HSE06 hybrid DFT run on CdMgTe2 in P3m1, neutral Mg vacancy, 36-atom cell finished: calculated maximum gap around the Fermi energy = 1.822 eV, calculated occupied-unoccupied gap = 0.084 eV, total spin moment per cell = 2 μB, largest single-site spin moment (m_max) = 0.189 μB
HSE06@PBE run on Si2GeO6 in C2, #5, Ag substitutional on Ge, substitution level 1/4 finished: calculated maximum gap around the Fermi energy = 3.612 eV, calculated occupied-unoccupied gap = 0.811 eV, total spin moment per cell = 1 μB, largest single-site spin moment (m_max) = 0.186 μB
GGA-PBE run on ZnTlGaO4 in R3m, #160 finished: calculated maximum gap around the Fermi energy = 0.326 eV, calculated occupied-unoccupied gap = 0.326 eV
DFT-LDA run on sulvanite Cu3NbS4 finished: calculated maximum gap around the Fermi energy = 1.656 eV, calculated occupied-unoccupied gap = 1.656 eV
PBE0 run on trigonal SbI3, Si substitutional on Sb, -0.5% (0001) epitaxial strain, dopant fraction 1/8 (remark: doubtful) finished: calculated maximum gap around the Fermi energy = 1.493 eV; vs experimental value: undoped SbI3 (R-3): band gap 2.2 eV
r2SCAN meta-GGA run on gamma-NaFeO2, Ni substitutional on Fe, substitution level 1/8 finished: calculated maximum gap around the Fermi energy = 1.514 eV, calculated occupied-unoccupied gap = 1.514 eV
PBE+D3 run on ordered In0.25Ga0.75N in Pmn21, #31, Sn substitutional on Ga (site 3 of 3), 16.7% Sn doping finished: calculated maximum gap around the Fermi energy = 0.289 eV, calculated occupied-unoccupied gap = 0.000 eV; vs experimental value: In0.25Ga0.75N (alloy, P63mc): band gap 2.55 eV (film, 105 nm, 295 K, optical transmission)
PBE0 run on HfSnSSe3 in P3m1, #156, neutral missing Se atom (site 2 of 3), 24 atoms per supercell finished: calculated maximum gap around the Fermi energy = 1.740 eV, calculated occupied-unoccupied gap = 1.740 eV
GGA-PBE run on Rh2O3 in R-3c finished: calculated maximum gap around the Fermi energy = 0.553 eV, calculated occupied-unoccupied gap = 0.553 eV; vs experimental value: optical gap 1.22 eV (corundum, 298 K, indirect, reflectance)
PBEsol+U run on H4MnO2Cl2 in C2/m, #12 (remark: not the ground state) finished: calculated maximum gap around the Fermi energy = 3.797 eV, calculated occupied-unoccupied gap = 3.797 eV
HSE06 hybrid DFT run on LiMgN in Pnma finished: calculated maximum gap around the Fermi energy = 3.480 eV, calculated occupied-unoccupied gap = 3.480 eV; vs experimental value: LiMgN (alloy, Fm-3m): band gap 3.3 eV
HSE06@PBE run on CdHgZnTe3 in P3m1, #156, neutral antisite Cd on the Zn sublattice, 24-atom supercell, -2.4% in-plane biaxial strain, (0001)-oriented in the ordered crystal's frame finished: calculated maximum gap around the Fermi energy = 0.941 eV, calculated occupied-unoccupied gap = 0.941 eV
LAK run on ordered In0.25Ga0.75P in R3m, #160, biaxial ε_∥ = +3% in (0001) ∥ {111}_cubic finished: calculated maximum gap around the Fermi energy = 1.479 eV, calculated occupied-unoccupied gap = 1.479 eV
GGA-PBEsol run on Zn3SeTe2 in I-4m2, #119, neutral missing Se atom, 30 atoms per supercell finished: calculated maximum gap around the Fermi energy = 1.456 eV, calculated occupied-unoccupied gap = 1.456 eV
HSE06@PBE run on ordered Mg0.25Zn0.75O in Pm, #6, neutral missing O atom (site 1 of 4), 32 atoms per supercell finished: calculated maximum gap around the Fermi energy = 3.255 eV, calculated occupied-unoccupied gap = 3.255 eV; vs experimental value: Mg0.25Zn0.75O (alloy, P63mc): band gap 3.83 eV (film, optical absorption)
r2SCAN meta-GGA run on anatase-type ZrO2 in I41/amd, #141 finished: calculated maximum gap around the Fermi energy = 4.524 eV, calculated occupied-unoccupied gap = 4.524 eV; vs experimental value: ZrO2 (phase not stated): band gap 5.8 eV (gate oxide)
PBE0@PBE run on CsO3Cl in P21/m, #11, Se substitutional on Cl, 12.5% Se doping finished: calculated maximum gap around the Fermi energy = 4.904 eV, calculated occupied-unoccupied gap = 2.998 eV, total spin moment per cell = 1 μB, largest single-site spin moment (m_max) = 0.145 μB
PBE+D3(BJ) run on Mg4SSeTe2 in Pm, #6 finished: calculated maximum gap around the Fermi energy = 1.613 eV, calculated occupied-unoccupied gap = 1.613 eV
PBE0 run on LuAlO3 in R3c, #161, Cd substitutional on Al, 25% Cd doping finished: calculated maximum gap around the Fermi energy = 5.091 eV, calculated occupied-unoccupied gap = 0.000 eV, total spin moment per cell = 1 μB, largest single-site spin moment (m_max) = 0.140 μB
GGA-PBE run on zircon-type LuPO4, neutral antisite P on the Lu sublattice, 36 atoms per supercell finished: calculated maximum gap around the Fermi energy = 4.569 eV, calculated occupied-unoccupied gap = 4.569 eV; vs experimental value: undoped LuPO4 (I41/amd): optical gap 8.6 eV (host exciton creation energy)
PW91 run on cubic perovskite RbMgF3 in Pm-3m finished: calculated maximum gap around the Fermi energy = 7.343 eV, calculated occupied-unoccupied gap = 7.343 eV
r2SCAN meta-GGA run on zinc blende CdTe, Sb substitutional on Te, substitution level 1/16 finished: calculated maximum gap around the Fermi energy = 0.995 eV, calculated occupied-unoccupied gap = 0.000 eV; vs experimental value: undoped CdTe (F-43m): band gap 1.44 eV
GGA-PBEsol run on Zn3S2Se in P3m1, #156 finished: calculated maximum gap around the Fermi energy = 1.510 eV, calculated occupied-unoccupied gap = 1.510 eV
HSE06 hybrid DFT run on MgCd2ZnS4 in P3m1, #156, neutral missing Zn atom, 32 atoms per supercell finished: calculated maximum gap around the Fermi energy = 1.761 eV, calculated occupied-unoccupied gap = 0.635 eV, total spin moment per cell = 1.997 μB, largest single-site spin moment (m_max) = 0.384 μB
HSE06@PBE run on Hf3S4Se2, Zr substitutional on Hf (next to 5 S and 1 Se) in a sheet, substitution level 1/9 finished: calculated maximum gap around the Fermi energy = 1.685 eV, calculated occupied-unoccupied gap = 1.685 eV
r²SCANh run on Li3CrO4 in Pmn21, #31 finished: calculated maximum gap around the Fermi energy = 2.042 eV, calculated occupied-unoccupied gap = 1.395 eV, largest single-site spin moment (m_max) = 0.977 μB
DFT-LDA run on Mo2S3Se in P3m1, P substituting for S (site 1 of 3), 8.33% P (remark: doubtful) finished: calculated maximum gap around the Fermi energy = 0.402 eV; vs experimental value: Mo2S3Se (alloy, P63/mmc): optical gap 1.79 eV (1 layer, photoluminescence)
GGA-PBEsol run on SrSiN2 in P21/c, #14, neutral missing Si atom, 32 atoms per supercell finished: calculated maximum gap around the Fermi energy = 2.366 eV, calculated occupied-unoccupied gap = 0.000 eV; vs experimental value: undoped SrSiN2 (P21/c): optical gap 4.2 eV (roughly, at an unstated temperature)
GGA-PBE run on ordered SnS1.25Se0.75 in Cm, #8 finished: calculated maximum gap around the Fermi energy = 0.531 eV, calculated occupied-unoccupied gap = 0.531 eV; vs experimental value: SnS1.25Se0.75 (alloy, P-3m1): optical gap 1.71 eV (300 K, piezoreflectance)
AM05 run on ferroelectric orthorhombic HfO2 finished: calculated maximum gap around the Fermi energy = 4.215 eV, calculated occupied-unoccupied gap = 4.215 eV; vs experimental value: HfO2 (amorphous): band gap 5.7 eV (electron energy loss spectroscopy)
HSE06@PBE run on wurtzite GaN in P63mc, #186, In substitutional on Ga, substitution level 1/18 finished: calculated maximum gap around the Fermi energy = 2.712 eV, calculated occupied-unoccupied gap = 2.712 eV; vs experimental value: undoped GaN (hexagonal, P63mc): band gap 3.4 eV
GFN1-xTB (tight binding) run on ordered Mo0.5W0.5Se2, Cr substitutional on W in a sheet, 25% Cr doping finished: calculated maximum gap around the Fermi energy = 0.931 eV, calculated occupied-unoccupied gap = 0.931 eV